Within HSE06, an ultrathin sheet of WS2 (tungsten sulfide) (+4% biaxial strain in its plane) is found to have an ionization potential (IP) of 6.07 eV.
Experimentally, LiSi2N3 (Cmc21) has a = 9.213, b = 5.298, c = 4.78 Å (293 K, powder XRD, on the paper's own axes). LiSi2N3 (space group #36) was studied in LDA, where its a equals 9.168 angstrom, its b equals 5.250 angstrom, its c-axis length equals 4.753 angstrom, its density ρ equals 3.053 g cm⁻³, its average nearest-neighbour interatomic distance equals 1.761 angstrom and its shortest Li–neighbor distance in the first coordination shell equals 2.028 angstrom.
Measurements on BaZrO3 (Pm-3m) at ambient pressure find a volume of 14.73 Å³/atom (diffraction). Within PBEsol, cubic BaZrO3 (space group #221) (at 6 GPa) is found to have a V/N of 14.4 Å³/atom.
Within PBEsol, GaAlN2 (space group P3m1) (+1% uniaxial strain along [0001]) is found to have a mean ε_trans of -0.187 %.
Within PBEsol, CaCdZnSb2 (calcium cadmium zinc antimonide) (space group #156) (+2% biaxial strain in the (0001) plane, other dimensions held) is found to have an average nearest-neighbour interatomic distance of 2.891 angstrom, a shortest Ca–neighbor distance in the first coordination shell of 3.230 angstrom and a maximum first-shell Ca–neighbour separation r_max of 3.241 angstrom.
Measurements on Na4FeO3 (Cc) find a = 10.967, b = 5.82, c = 8.224 Å (diffraction, on the paper's own axes) and a density of 2.75 g/cm³ (single crystal). Na4FeO3 (space group Cc) (no spin) was studied in r2SCAN, where its a equals 10.63 angstrom, its b equals 5.745 angstrom, its c-axis length equals 8.501 angstrom, its density ρ equals 2.840 g cm⁻³ and its average nearest-neighbour interatomic distance equals 2.035 angstrom.
In experiments on PtO (P42/mmc), the formation enthalpy is -71.2 kJ/mol (298 K). Within SCAN, tetragonal PtO is found to have a heat of formation of -0.43 eV/atom.
Within GFN1-xTB (tight binding), ZrSi5N8 (space group #6) is found to have a bulk modulus B0 of 153 GPa.
AuAlCl4 (space group C2/m) was studied in HSE06@PBE, where its calculated electronic band gap equals 2.71 eV.
MnPt5Ni6 (space group P4/mmm) (+2% biaxial strain in the (001) plane, other dimensions held) was studied in r2SCAN, where its total magnetic moment per atom equals 0.92 Bohr magnetons per atom.
Within MS2, CuSeS (space group #29) (+3% biaxial strain in the (001) plane) is found to have a density of electronic states g(E) within roughly 0.4 eV on either side of the Fermi level of 0.593 states/eV per atom.
WCrO6 (tungsten chromium oxide) (space group #123) (-1% biaxial strain in the (001) plane) was studied in r2SCAN, where its V/N equals 12.6 Å³/atom.
Measurements on GaS (P63/mmc) find a volume of 21.57 Å³/atom (diffraction). Within optB88-vdW, GaS (gallium sulfide) (space group #225) is found to have a V/N of 18.6 Å³/atom.
CdCu2 intermetallic (space group #139) was studied in r2SCAN, where its calculated electronic band gap equals 0.00 eV.
Within HSE06+D3(BJ), HfZrTi2O8 (space group Pm) is found to have a calculated smallest valence-to-conduction band gap at the same k-point of 4.739 eV.
Within PBEsol, LaLuO3 (lanthanum lutetium oxide) (space group #156) is found to have an a of 3.746 angstrom, a c-axis length of 17.61 angstrom, a density ρ of 8.421 g cm⁻³, an average nearest-neighbour interatomic distance of 2.300 angstrom, a shortest Lu–neighbor distance in the first coordination shell of 2.157 angstrom and a maximum first-shell Lu–neighbour separation r_max of 2.231 angstrom.
Hf2Mo3C5 (space group R-3m) (+1% biaxial strain in the (0001) plane) was studied in PBEsol, where its V/N equals 11.0 Å³/atom.
PtAuHg2Ge2 (platinum gold mercury germanide) (space group #166) was studied in PBE (remark: doubtful), where its c-axis length equals 24.48 angstrom.
Within PBEsol, PtGe (platinum germanide) (space group #160) (on the lattice of SnGe) is found to have an average nearest-neighbour interatomic distance of 2.471 angstrom and a mean bond length between the Pt site and its 4 nearest neighbours of 2.549 angstrom.
As measured, unstrained YAlO3 (Pnma) has a longitudinal speed of sound of 8.127 km/s (isotropic value from measured K). As measured, unstrained YAlO3 (perovskite structure, Pnma) has a transverse speed of sound of 4.57 km/s (polycrystal). YAlO3 (space group Pm-3m) (on the lattice of LaAlO3) was studied in PBE, where its VRH Poisson's ratio equals 0.197, its vL (polycrystal) equals 7.630 km s⁻¹, its polycrystalline transverse sound velocity equals 4.685 km s⁻¹ and its Debye temperature from elastic constants equals 690.5 K.
MgZnO2 (magnesium zinc oxide) (space group #115) was studied in LDA, where its heat of formation equals -2.18 eV/atom.
fluorite-type CoSi2 (-4.5% biaxial strain in the (001) plane) was studied in PBEsol, where its wavenumber of the lowest-lying optical phonon at the Brillouin zone centre (negative if imaginary) equals 307.6 1/cm.
Within PET-OMat-S+D3(BJ) (machine-learned potential), Ga8TeSe7 (space group #156) (-0.8% biaxial strain in the (0001) plane) is found to have an E_strain of 1.066 meV/atom and an average in-plane stress (σxx + σyy)/2 (tensile > 0) of -0.867 GPa.
Within PBE+D3, AgPb3 intermetallic (space group #221) (remark: doubtful: the k-mesh, or the interpolation on it, may be too coarse) is found to have a density of electronic states g(E) within roughly 0.2 eV on either side of the Fermi level of 0.492 states/eV per atom and a ⟨vF⟩ of 7.263 10⁵ m/s.